Computed values

## Sb2Se2Te (space group R3m)
SevenNet-0+D3(BJ) (machine-learned potential) results
average volume per atom: 28.2 Å³/atom
experiment: volume = 28.79 Å³/atom (diffraction)

## sinoite (Si2N2O), (110) surface plane, film 9.4 angstroms in thickness
HSE06 hybrid DFT results
computed bandgap energy: 5.14 eV

## PdAl2 (space group Fm-3m), (111) surface, 13.7 Å film
GGA-PBE results
nearest-neighbor distance averaged over all atoms: 2.541 Å
film thickness measured between the outermost atomic centers: 11.49 Å
smallest interatomic separation: 2.497 Å

## BiSbS3, Pb substitutional on Bi in a sheet, substituted fraction x = 1/4
GGA-PBE results
substitution energy E_sub: 0.44 eV

## triclinic In2Ga4P2SbAs3 (space group P1)
GGA-PBEsol results
average volume per atom: 24.4 Å³/atom

## wurtzite CdTe (space group P63mc), (10-10) surface, 16.2 Å film
GGA-PBEsol results
ionization potential (IP): 5.37 eV
experiment: CdTe (F-43m): ionisation energy = 5.8 eV

## cubic LaFe4Sb12 (space group Im-3)
r2SCAN meta-GGA results
density of states N(E) averaged over approximately E_F ± 0.4 eV: 0.269 states/eV per atom
DOS spin polarization near E_F: -75.21 %
maximum local spin moment: 0.545 μ_B

## monoclinic Ta3Nb3C5N (space group Pm)
r2SCAN meta-GGA results
average volume per atom: 12.0 Å³/atom

## orthorhombic AgTaS3 (space group Cmcm), (110) surface plane, film 13.0 angstroms in thickness
r2SCAN meta-GGA results
nearest-neighbor distance averaged over all atoms: 2.447 Å
film thickness measured between the outermost atomic centers: 12.77 Å
smallest interatomic separation: 2.287 Å

## monoclinic InAlO3 (space group Cc), (010) surface plane, film 9.1 angstroms in thickness
MACE-MPA-0 (machine-learned potential) results
surface energy: 1.18 J/m2

## orthorhombic ordered InP0.6Sb0.4 (space group Imm2)
GGA-PBEsol results
formation energy: -0.12 eV/atom

## HfGeO4 (space group Cmmm)
GGA-PBE results
computed minimum direct band gap: 1.437 eV

## rhombohedral Ca2Pd3Ge (space group R-3m), neutral vacancy on the Ge sublattice, 24-atom host supercell, chemical potentials taken from the elemental phases
optB86b-vdW results
remark: doubtful: it includes the strain energy of another functional's geometry
defect formation enthalpy ΔH_f: 2.63 eV

## rhombohedral Au2In3Sn (space group R-3m), (10-11) surface plane, film 4.0 angstroms in thickness
vdW-DF-C09 results
density of states N(E) averaged over approximately E_F ± 0.2 eV: 0.594 states/eV per atom

## tetragonal AuCuAl4 (space group I422), (100) surface plane, film 6.2 angstroms in thickness
GGA-PBEsol results
nearest-neighbor distance averaged over all atoms: 2.482 Å
film thickness measured between the outermost atomic centers: 4.356 Å
smallest interatomic separation: 2.451 Å

## Mg7ZnS8 (space group Cmmm), Ag substituting for Mg (site 1 of 4), 1 in 21
GGA-PBEsol results
net spin magnetic moment per cell: 0.999 μ_B
maximum local spin moment: 0.211 μ_B